Simulation summary

AlBiGe [P1] by r2SCAN+rVV10 -> volume 25.3 Å³/atom
Co3B2 [Pnnm] by r2SCAN -> volume 8.3 Å³/atom
CoGa2PtTe6 [Pm] by r2SCAN+rVV10 -> volume 26.2 Å³/atom
CoMn2S3 [P-4m2] by r2SCAN+rVV10 -> volume 19.8 Å³/atom
Ba3Sn3N4 [P21] by r2SCAN -> volume 26.3 Å³/atom
MnS3Sr2 [Pmn21] by r2SCAN -> volume 25.6 Å³/atom
BiTa7 [Pm-3] by r2SCAN -> volume 18.8 Å³/atom
BiNbSe4 [P63/mmc] by r2SCAN+rVV10 -> volume 25.4 Å³/atom
Br7IrPt [P-1] by r2SCAN+rVV10 -> volume 26.8 Å³/atom
O7Ru2Zr [P21/c] by r2SCAN+rVV10 -> volume 10.9 Å³/atom
F2MgMn2Na2P2 [I4/mmm] by HSEsol -> volume 15.0 Å³/atom
HgTa4O11 [Ima2] by HSEsol -> volume 12.2 Å³/atom
VCoRuSi [P4/nmm] by r2SCAN -> volume 12.1 Å³/atom
AuCs4InSn3 [Cc] by r2SCAN -> volume 43.6 Å³/atom
Hf2MnIr [Fm-3m] by r2SCAN -> volume 16.5 Å³/atom
Ba3Fe4Zn2As4P2 [I4/mmm] by r2SCAN -> volume 21.3 Å³/atom
TiNb [Pm-3m] by r2SCAN -> volume 17.7 Å³/atom
AsFeLi [P4/nmm] by r2SCAN -> volume 15.7 Å³/atom; vs experimental value: volume 14.94 Å³/atom (100 K, diffraction)
Mn2Pd3S6 [Pmma] by r2SCAN -> volume 21.3 Å³/atom
Y2Cr3Sn5 [Pmma] by r2SCAN -> volume 22.5 Å³/atom
ThC [R-3m] by r2SCAN -> volume 19.1 Å³/atom; vs experimental value: ThC (Fm-3m): volume 24.46 Å³/atom (diffraction)
Bi4O6S4 [P-1] by r2SCAN+rVV10 -> volume 18.1 Å³/atom
Al3B6H4LiO16 [R3m] by r2SCAN -> volume 6.8 Å³/atom
Ba2Mo2N4Sn [P1] by r2SCAN -> volume 20.9 Å³/atom
Sr3Y2P4 [Immm] by r2SCAN -> volume 29.9 Å³/atom
AlB [P2/m] by r2SCAN -> volume 10.8 Å³/atom
H4NdPd4 [I4/m] by r2SCAN+rVV10 -> volume 11.1 Å³/atom
S6Sb3Sc [P21/m] by r2SCAN+rVV10 -> volume 24.4 Å³/atom
C2Mn3N [P-6m2] by r2SCAN -> volume 8.3 Å³/atom
Pr2B4O8ICl [P-1] by r2SCAN+rVV10 -> volume 13.9 Å³/atom
Al2O5Si [Pbam] by r2SCAN -> volume 10.1 Å³/atom; vs experimental value: Al2O5Si (P-1): volume 9.13 Å³/atom (diffraction)
La12Ni6Sn [Im-3] by r2SCAN -> volume 28.2 Å³/atom